Computed values

| compound | space group | case | method | result | expt. |
|---|---|---|---|---|---|
| AlMoTi2C2 | #186 | 7.5 GPa | PBE | density of states within about 0.4 eV of the Fermi level 0.344 states/eV per atom | - |
| Co | Fm-3m | spins alternating (111) planes | PBEsol | density of states within about 0.4 eV of the Fermi level 2.166 states/eV per atom; largest spin moment on one atom 0.000 μB | Co (cubic close-packed (fcc), nanocrystalline, Fm-3m): ordered moment 1.8 μB (film, 21.6 nm, for Co, 300 K, SQUID magnetometry) |